First-principles data

When GaNi6Si [P4/mmm] is calculated with PET-OMat-S (machine-learned potential), the volume is 11.1 Å^3/atom.
We ran HSE06 on MnNiV₂O₇ [#5] (-3% uniaxial strain along [001]) (remark: not the ground state; doubtful: it relaxed to a cell whose proportions differ from the given one's by over 8%) and found that its largest atomic spin magnetic moment is 4.362 μ_B, its strain energy per atom is 3.357 meV/atom and its uniaxial stress σ (positive in tension) is -2.831 GPa.
We ran HSE06 on Zr2MnIr2RhAl2 [P-4m2] and found that its calculated E_gap is 0.00 eV.
When Sr₂MgCd₃ [#8] is calculated with HSE06, the formation energy from the elements is -0.28 eV atom⁻¹.
When C₅H₁₄ClN₃ [#14] (at 2 GPa) is calculated with rVV10, the volume is 7.7 Å^3/atom. Experiment gives C5H14ClN3 (P21/c) at ambient pressure a volume of 8.91 Å³/atom (120 K, diffraction).
We ran r2SCAN+D3(BJ) on C6H8B2O4 [P-1] (+2.4% biaxial strain in the (010) plane) and found that its calculated E_gap is 3.44 eV.
When RuI₃ [#193] is calculated with rev-vdW-DF2, the volume is 31.9 Å^3/atom.
When SrRh2SiGe [P4/nmm] is calculated with PBEsol, the volume is 17.7 Å^3/atom.
We ran r2SCAN+D3(BJ) on AgH₄WNO₄ [#82] and found that its median optical transition energy E_med is 8.864 eV.
We ran HSE06 on YIrAl6 [P4/mmm] and found that its electronic DOS in a window of about ±0.2 eV centered on the Fermi energy is 0.279 states/eV per atom.
We ran r2SCAN on SrMg2Ir4Si4 [I-42m] (-1% uniaxial strain along [100]) and found that its calculated E_gap is 0.00 eV.
When Sc2B3N5 [I-4m2] is calculated with HSE06, the calculated minimum direct band gap is 1.207 eV.
We ran r2SCAN on SrCd₆ZnAg₃ [#38] (at 2 GPa) and found that its a-axis lattice constant is 4.518 angstrom, its lattice parameter b is 7.858 angstrom, its lattice parameter c is 13.25 angstrom, its ρ is 8.129 g cm⁻³, its mean nearest-neighbour distance is 2.793 angstrom and its shortest bond length from Cd to its first coordination sphere is 2.701 angstrom.
When Hg₂Tl₄SeTe [#10] is calculated with PBEsol, the mean distance between the tellurium site and the 6 closest atoms is 3.205 angstrom.
We ran r2SCAN on C6H11I3N2O [P21/c] and found that its volume is 14.6 Å^3/atom. When it is measured, the volume is 13.64 Å³/atom (150 K, diffraction).
When Pt3Co7 [Amm2] is calculated with PBEsol, the magnetic moment is 1.28 μ_B/atom.